First-principles data

formula; space group; system; experiment; theory; remark; result
RbH8AlN4; P4/n; -; -; HSE06@PBE; -; calculated band gap 4.74 eV
GeMgS6Y2; P-6m2; pressure: 8 GPa; -; DFT (PBE); -; density of states within about 0.2 eV of the Fermi level 0.278 states/eV per atom
Y2GaN3 (yttrium gallium nitride); I4/mmm; -; -; PET-OMat-S (machine-learned potential); -; bulk modulus 143 GPa
AlB7P8; Pmm2; -; -; PBE+D3(BJ); -; volume 16.0 Å³ per atom
AgNiAsCl; R3m; +0.75% biaxial strain in the (0001) plane; -; PET-MAD-S 1.6 (machine-learned potential); -; volume 18.3 Å³ per atom
SSeW; -; nanosheet, isotropic in-plane strain of -1%; -; GFN1-xTB (tight binding); -; "energy relative to the unstrained cell 2.511 meV/atom; mean in-plane stress, positive in tension -1.352 N/m"
CN4Zr5; C2/m; +1% (100) biaxial strain; -; r2SCAN meta-GGA; -; "longest distance from C to its first shell of neighbours 2.307 Å; strain normal to the (100) plane -0.624 %"
HfOS (hafnium oxysulfide); P2_13; -; -; revPBE; -; calculated smallest direct gap 3.634 eV
BaSrRu2O6 (barium strontium ruthenium oxide); Fm-3m; -; -; DFT-LDA; -; "density of states within about 0.2 eV of the Fermi level 0.805 states/eV per atom; spin polarisation near the Fermi level 7.88 %; largest spin moment on one atom 0.665 μB"
HfTaC2; R-3m; -; -; rSCAN; doubtful: it includes the strain energy of another functional's geometry; formation energy -1.01 eV per atom
HfZrO4 (HZO); Cmmm; pressure: 12 GPa; -; r2SCAN meta-GGA; -; volume 12.0 Å³ per atom
In2AlSb3 (indium aluminum antimonide); Imm2; -; -; PBE+D3; doubtful: the gap is so narrow that the bands may be crossed or inverted; calculated band gap 0.09 eV
PdPtS2Se2; P2_1; -; -; rev-vdW-DF2; -; formation energy -0.30 eV per atom
B1 germanium carbide; -; +1.5% (001) biaxial strain; -; PET-OMat-S (machine-learned potential); without LO-TO splitting; highest zone-center phonon frequency 280 cm⁻¹
Fe2PtPdNi4 intermetallic; Pmmm; +2% (001) biaxial strain; -; WC; -; net magnetic moment 1.18 μB per atom
Mg2Zn3O5; R-3m; -; -; SevenNet-0 (machine-learned potential); -; volume 10.0 Å³ per atom
Ga2SeTe; P-3m1; +1% (0001) biaxial strain; -; PBE+D3(BJ); -; "lattice constant a 3.973 Å; lattice constant c 16.17 Å; density 5.200 g/cm³; mean distance to the nearest neighbour 2.523 Å; shortest distance from Se to its first shell of neighbours 2.539 Å; longest distance from Se to its first shell of neighbours 2.539 Å"
HfS2; -; sheet, +1.5% uniaxial strain in its plane, at right angles to a shortest lattice vector; -; MACE-MPA-0 (machine-learned potential); -; lowest optical phonon at the zone centre (negative if imaginary) 151.9 cm⁻¹
KNaCl2 (potassium sodium chloride); P-3m1; -0.75% (0001) biaxial strain; -; DFT (PBEsol); -; hole mass (harmonic mean over directions) 1.449 m_e
HfZrTiN3 (hafnium zirconium titanium nitride); Imm2; +0.75% uniaxial strain parallel to [100]; -; AM05; -; density of states within about 0.2 eV of the Fermi level 0.376 states/eV per atom
CGe2; P3m1; -; -; r²SCAN+rVV10; -; density of states within about 0.4 eV of the Fermi level 0.263 states/eV per atom
Hf2VN3 (hafnium vanadium nitride); P2_1/m; -; -; DFT (PBEsol); -; volume 10.5 Å³ per atom
MgAu2Al; P63/mmc; -1% uniaxial strain along [0001]; -; DFT (PBE); doubtful: the k-mesh, or the interpolation on it, may be too coarse; density of states within about 0.2 eV of the Fermi level 0.219 states/eV per atom
BaPtSi3; I4mm; -0.5% uniaxial strain along [001]; -; PET-MAD-S 1.6 (machine-learned potential); -; volume 19.7 Å³ per atom
Pd5NiGe3 (palladium nickel germanide); Amm2; -; -; DFT (PBEsol); -; formation energy -0.54 eV per atom
CoF2 (cobalt fluoride); P4_2/mnm; -; volume 11.68 Å³/atom (293 K, diffraction); PET-OMat-S (machine-learned potential); -; volume 12.1 Å³ per atom
Hf2N2O; I4/mmm; -; -; r2SCAN meta-GGA; -; volume 17.1 Å³ per atom
Ge4S2SeTe; Cm; -; -; DFT (PBEsol); -; "shortest distance from Ge to its first shell of neighbours 2.457 Å; longest distance from Ge to its first shell of neighbours 3.056 Å"
scheelite-type CaMoO4; I41/a; -1.5% biaxial strain in the (001) plane, other dimensions held; unstrained CaMoO4 (I41/a): band gap 4.76 eV (single crystal, optical absorption edge); DFT (PBEsol); -; calculated band gap 3.36 eV
wurtzite cadmium telluride; P6_3mc; -; CdTe (F-43m): volume 34.01 Å³/atom (diffraction); bond-order (force field); -; volume 34.1 Å³ per atom
CoSi2 (cobalt disilicide); Fm-3m; same cell size and shape as RuSi2; -; r2SCAN meta-GGA; -; "density of states within about 0.2 eV of the Fermi level 0.468 states/eV per atom; mean Fermi velocity 6.144 10⁵ m/s; largest spin moment on one atom 0.000 μB"
BaSrTi2O6 (BST50); Amm2; -1.2% (001) biaxial strain; -; SevenNet-l3i5+D3(BJ) (machine-learned potential); -; lowest optical phonon at the zone centre (negative if imaginary) 102.4 cm⁻¹